Relaxed structures from a DFT study of Ru on Ti's site in BaTiO3 (R3m)

They can include metastable forms and reference structures, such as a clean host or a free molecule. Learned potentials proposed many of the starting structures, and made any amorphous part.

A periodic cell (12 Ba, 36 O and 12 Ti atoms), relaxed in DD-RSH-CAM:
60
Lattice="-5.6797 6.5584 -4.6628 2.8399 8.198 4.6628 5.6797 6.5584 -4.6628" pbc="T T T"
Ba 0.001 13.124 -9.137
O 2.843 9.874 -6.94
O -1.457 12.256 -6.93
O 1.467 12.251 -6.932
O -0.001 14.691 -6.862
O 1.38 17.183 -6.933
Ba 0.001 9.85 -6.805
Ti -0.004 13.265 -5.642
Ti -2.839 8.197 -5.535
Ti 2.842 8.199 -5.536
O -2.84 6.593 -4.608
O 2.842 6.599 -4.609
O -4.219 8.974 -4.595
O -1.462 8.975 -4.597
O 1.463 8.975 -4.593
O 4.22 8.979 -4.596
O -1.379 13.899 -4.603
O 1.375 13.901 -4.605
O 4.305 13.902 -4.602
O 2.839 16.438 -4.608
O 1.461 18.831 -4.61
Ba 0.002 6.567 -4.473
O -0.001 11.408 -4.528
Ba -2.84 11.504 -4.494
Ba 2.838 11.51 -4.493
Ba 0 16.423 -4.495
Ti 0.003 9.984 -3.304
Ti 5.681 9.988 -3.31
Ti -2.836 4.919 -3.206
Ti 2.838 4.915 -3.205
Ti 2.838 14.772 -3.207
O 2.84 3.316 -2.276
O -1.456 5.699 -2.266
O 1.462 5.696 -2.264
O -1.377 10.62 -2.269
O 1.382 10.625 -2.268
O 4.303 10.623 -2.271
O 2.842 13.166 -2.279
O 1.46 15.556 -2.277
O 4.22 15.558 -2.281
O 0.004 8.136 -2.201
Ba -2.841 8.225 -2.162
Ba 2.839 8.226 -2.161
Ba 0.002 13.145 -2.165
Ba 5.678 13.143 -2.161
Ba 0.002 3.289 -2.143
Ti 0.002 6.708 -0.976
Ti -2.84 11.485 -0.876
Ti 2.84 11.487 -0.879
O -1.459 12.274 0.047
O 1.464 12.276 0.05
O 0.004 4.856 0.134
O 1.381 7.348 0.063
O 2.842 9.887 0.051
O 4.222 12.278 0.051
Ba 0 9.868 0.167
Ti 2.837 8.207 1.458
O 2.839 6.604 2.383
O 1.459 8.997 2.384
O 4.221 8.998 2.381

A periodic cell (12 Ba, 36 O, 1 Ru and 11 Ti atoms, charge +2, net moment 2 μB), relaxed in HSE06 with forces of up to 0.12 eV/Å left:
60
Lattice="-5.6797 6.5584 -4.6628 2.8399 8.198 4.6628 5.6797 6.5584 -4.6628" pbc="T T T"
O -2.844 9.802 -6.88
O 2.848 9.791 -6.871
O -0.006 14.677 -6.868
O 1.436 17.237 -6.885
O 1.322 12.345 -6.82
O -1.355 12.378 -6.77
Ru 0.029 13.12 -5.803
Ba -2.844 11.466 -4.655
Ba 2.85 11.487 -4.652
Ba 0.009 16.401 -4.674
O 2.832 6.525 -4.555
O 1.373 9.038 -4.57
O 4.266 9.025 -4.591
O -0.001 11.46 -4.574
O -1.417 13.931 -4.576
O 1.265 13.888 -4.636
O 4.174 13.958 -4.561
O -2.835 6.509 -4.53
O -1.379 9.039 -4.544
O 2.815 16.337 -4.54
Ti 0.009 9.794 -3.607
Ti 5.704 9.889 -3.617
Ti 3.001 14.861 -3.463
Ba -2.837 8.221 -2.324
Ba 2.845 8.205 -2.34
O 4.234 10.665 -2.25
Ba -0.009 13.118 -2.329
O 2.824 13.076 -2.251
Ba 5.707 13.117 -2.345
O 4.255 15.571 -2.28
Ba 2.838 18.042 -2.34
O -1.394 5.755 -2.22
O 1.383 5.764 -2.229
O -0.003 8.175 -2.239
O -1.464 10.684 -2.21
O 1.462 10.674 -2.23
O -2.837 13.077 -2.207
O -1.384 15.589 -2.218
O 1.379 15.585 -2.235
Ti -0.003 6.56 -1.306
Ti -2.83 11.484 -1.28
Ti 2.849 11.477 -1.324
Ti -0.002 16.392 -1.294
Ti 5.785 16.45 -1.22
Ba 0.022 9.847 -0.027
Ba -2.825 14.75 0.003
Ba 2.844 14.768 -0.021
O 1.366 2.483 0.123
O -0.005 4.877 0.098
O 1.463 7.4 0.117
O 2.854 9.776 0.117
O -1.374 12.317 0.141
O 1.405 12.306 0.086
O 4.292 12.314 0.08
O 7.06 12.344 0.152
Ti 0.069 13.089 1.011
Ti 5.621 13.101 1.019
Ti 2.819 8.213 1.061
Ba 2.869 11.47 2.314
O 1.389 9.04 2.431

A periodic cell (12 Ba, 36 O, 1 Ru and 11 Ti atoms, charge +2, net moment 2 μB), relaxed in DD-RSH-CAM with forces of up to 0.12 eV/Å left:
60
Lattice="-5.6797 6.5584 -4.6628 2.8399 8.198 4.6628 5.6797 6.5584 -4.6628" pbc="T T T"
Ba 0.005 13.114 -9.294
Ba -0.008 9.861 -7.008
O -2.844 9.801 -6.883
O 2.849 9.762 -6.859
O -0.005 14.679 -6.863
O 1.443 17.244 -6.896
O -1.312 12.353 -6.798
O 1.324 12.352 -6.806
Ti 2.864 8.287 -5.84
Ru 0.004 13.144 -5.781
Ba 2.843 11.512 -4.66
Ba 0.001 16.385 -4.673
O 1.411 9.011 -4.591
O 4.262 9.016 -4.597
O 0.015 11.426 -4.556
O -1.332 13.874 -4.635
O 1.324 13.884 -4.646
O 4.194 13.971 -4.553
O -2.834 6.519 -4.54
O 2.839 6.502 -4.549
O -1.357 9.043 -4.544
O 2.825 16.335 -4.538
Ti 0 9.806 -3.608
Ti 5.69 9.89 -3.631
Ti 2.993 14.855 -3.49
Ba -2.848 8.216 -2.327
Ba 2.851 8.196 -2.311
Ba -0.004 13.12 -2.342
Ba 5.685 13.115 -2.34
O 4.259 15.572 -2.274
O -1.388 5.763 -2.225
O 1.382 5.766 -2.224
O 0.009 8.168 -2.239
O -1.465 10.684 -2.217
O 1.47 10.664 -2.231
O 4.226 10.666 -2.246
O -2.83 13.076 -2.217
O 2.83 13.066 -2.244
O -1.378 15.586 -2.223
O 1.375 15.592 -2.234
Ti 0 6.565 -1.314
Ti -2.846 11.488 -1.295
Ti 2.843 11.474 -1.324
Ti -0.004 16.389 -1.303
Ba 2.842 4.921 -0.001
Ba 0 9.868 -0.036
Ba 2.843 14.763 -0.022
O 1.357 2.496 0.119
O -0.011 4.874 0.099
O 1.484 7.4 0.125
O 2.856 9.762 0.13
O -1.369 12.331 0.147
O 1.392 12.316 0.096
O 4.289 12.307 0.081
O 7.057 12.327 0.127
Ti 0.058 13.12 1.007
Ti 5.626 13.081 1.006
Ti 2.697 8.28 1.174
Ba 2.858 11.489 2.317
O 1.42 9.014 2.403

A periodic cell (12 Ba, 36 O, 1 Ru and 11 Ti atoms, net moment 2 μB), relaxed in DD-RSH-CAM with forces of up to 0.13 eV/Å left:
60
Lattice="-5.6797 6.5584 -4.6628 2.8399 8.198 4.6628 5.6797 6.5584 -4.6628" pbc="T T T"
Ba 0.004 13.13 -9.284
Ba 0 9.858 -7.001
O -2.846 9.772 -6.874
O 2.851 9.77 -6.873
O -1.434 12.253 -6.943
O 1.441 12.253 -6.943
O 1.445 17.23 -6.89
O 0.003 14.643 -6.833
Ru 0.001 13.098 -5.798
Ba 2.831 11.474 -4.689
O -2.839 6.518 -4.553
O 2.846 6.516 -4.56
O 0.003 11.466 -4.581
O 1.471 13.938 -4.55
O -1.369 9.042 -4.539
O 1.376 9.044 -4.542
O 4.304 9.05 -4.534
O 4.229 13.971 -4.543
O 2.838 16.342 -4.543
Ti -0.001 9.777 -3.586
Ti 5.678 9.891 -3.63
Ti 2.854 14.768 -3.608
Ba -2.867 8.188 -2.339
Ba 2.869 8.185 -2.336
Ba 0.003 13.113 -2.324
Ba 5.676 13.119 -2.332
O -1.365 5.787 -2.209
O 1.364 5.79 -2.209
O 0 8.204 -2.238
O -1.462 10.686 -2.232
O 1.469 10.689 -2.216
O 4.235 10.675 -2.217
O -2.847 13.069 -2.22
O 2.849 13.067 -2.214
O -1.383 15.586 -2.209
O 1.383 15.592 -2.215
O 4.302 15.593 -2.221
Ti 0 6.573 -1.288
Ti -2.843 11.484 -1.294
Ti 2.843 11.487 -1.271
Ti -0.007 16.376 -1.287
Ti 5.692 16.382 -1.286
Ba 2.854 4.917 -0.036
Ba 5.676 9.844 -0.009
Ba 0.006 9.859 -0.018
Ba 2.842 14.728 -0.012
O 1.374 2.496 0.128
O -0.001 4.894 0.101
O 1.451 7.412 0.123
O 4.215 7.381 0.111
O 2.848 9.778 0.124
O -1.381 12.305 0.087
O 1.38 12.321 0.118
O 4.309 12.319 0.122
O 7.066 12.304 0.085
Ti 2.824 8.197 1.062
Ti -0.049 13.134 1.069
Ti 5.733 13.13 1.063
Ba 2.845 11.485 2.294
O 1.392 9.03 2.442

A periodic cell (12 Ba, 36 O, 1 Ru and 11 Ti atoms, charge -1, atomic moments summing to 1 μB), relaxed in r2SCAN with forces of up to 0.23 eV/Å left:
60
Lattice="-5.6797 6.5584 -4.6628 2.8399 8.198 4.6628 5.6797 6.5584 -4.6628" pbc="T T T"
Ba -0.006 13.115 -9.273
O 1.471 12.265 -7.019
Ba 0.004 9.823 -6.93
Ti 2.85 8.152 -5.773
Ru 0.005 13.122 -5.795
Ti -2.856 8.188 -5.713
O -2.831 6.576 -4.664
O -4.223 9.006 -4.655
O 2.846 16.416 -4.652
O 1.439 18.832 -4.657
Ba 0.005 6.561 -4.6
O 2.845 6.567 -4.643
O -1.432 9.008 -4.642
O 1.433 9.003 -4.632
O 4.258 9.015 -4.633
O 0.001 11.442 -4.604
Ba -2.836 11.477 -4.6
Ba 2.838 11.47 -4.614
O 1.448 13.957 -4.599
Ba -0.003 16.386 -4.605
Ti -2.857 4.921 -3.375
Ti 2.843 4.916 -3.379
Ti 0.014 9.88 -3.438
Ti 5.654 9.866 -3.411
Ti 2.791 14.72 -3.394
O -2.833 3.295 -2.328
Ba -0.006 3.273 -2.262
O 2.847 3.301 -2.332
O -1.423 5.722 -2.324
O 1.438 5.719 -2.316
O 4.242 5.718 -2.325
Ba -2.842 8.203 -2.27
O 0.005 8.175 -2.29
Ba 2.845 8.201 -2.287
O 5.679 8.224 -2.319
O -1.415 10.636 -2.305
O 1.411 10.646 -2.316
O 7.087 10.642 -2.321
O 4.27 10.662 -2.32
Ba -0.002 13.106 -2.277
O 2.842 13.145 -2.33
Ba 5.679 13.114 -2.277
O 1.446 15.581 -2.31
O 4.264 15.583 -2.297
Ti -0.006 6.6 -1.092
Ti -2.84 11.455 -1.049
Ti 2.836 11.463 -1.03
O 0.003 4.908 0.026
O -1.388 7.357 0.006
O 1.4 7.37 0.018
O 2.826 9.877 0.01
O -1.43 12.282 0
O 1.447 12.29 -0.003
O 4.25 12.29 0.015
O 4.201 7.422 0.09
Ba 0.002 9.832 0.06
Ti 2.892 8.136 1.241
O 2.825 6.584 2.356
O 1.403 9.03 2.385
O 4.247 9.028 2.369
